Simulation summary

* Co2Al5 (space group #194): r2SCAN density 4.45 g/cm3, formation energy with respect to competing phases -17 meV per atom, E_coh 4.32 eV atom⁻¹, density of states at the Fermi level 0.12 per eV per atom [observed: density 4.329 g/cm³ (X-ray)]
* NdOCl (space group P4/nmm): HSE06 cell volume per atom 19 Å³/atom [observed: volume 18.25 Å³/atom (diffraction)]
* Mg7In5 (space group #65), spin-orbit: if heavy: r2SCAN ω_log 11.5 meV, intrinsic London penetration depth from r²SCAN, with any correction for spin-orbit coupling 30 nm, r2SCAN superconducting coherence length in the clean limit, including any spin-orbit correction 4026 nm, λ⟨ω²⟩ (r2SCAN, with any SOC correction) 101 meV²
* SnV2O7 (space group #205): HSE06 highest Γ-point phonon frequency without LO–TO splitting (HSE06) 1082 cm-1, IR intensity of the strongest mode (HSE06) 8013 km/mol per formula unit, total IR intensity per unit volume (HSE06) 81.03 km/mol per Å³, HSE06 IR intensity ratio I_max/ΣI 59 %, strongest IR-active phonon frequency from the HSE06 hybrid functional 903 cm-1